Computed values

compound  symmetry  case  method  result  experiment
CoAuCu  #156  at 7.5 GPa  rSCAN  D(E) averaged from about 0.2 eV below to about 0.2 eV above E_F 0.578 states/eV per atom; maximum spin magnetic moment on a single atom 1.976 Bohr magnetons  -
PbSiBi2  #156  -  GGA-PBEsol  average volume per atom 33.1 A^3/atom  -
beta-GaSe  -  +2.4% biaxial strain in the (0001) plane  GW (G₀W₀@PBE)  calculated min. direct gap 1.114 eV  unstrained GaSe (P63/mmc): smallest direct gap 1.97 eV (powder, diffuse reflectance)
In6N5P  #156  -  r²SCAN  average volume per atom 17.1 A^3/atom  -
Mg2C2O3Te3  #5  -  PBE0@PBE  calculated E_g 2.64 eV  -
HfPtSe4  #12  -  HSE06  calculated E_g 0.55 eV  -
TiSi2  #225  -  r²SCAN  D(E) averaged from about 0.2 eV below to about 0.2 eV above E_F 0.699 states/eV per atom; mean Fermi speed 5.351 10⁵ m/s; spin polarization near E_F 31.46 %; maximum spin magnetic moment on a single atom 0.525 Bohr magnetons  -
AlVO4  #88  -  PET-OMAD-S (machine-learned potential)  lowest zone-center optical phonon frequency (negative if imaginary) 60.26 cm⁻¹  -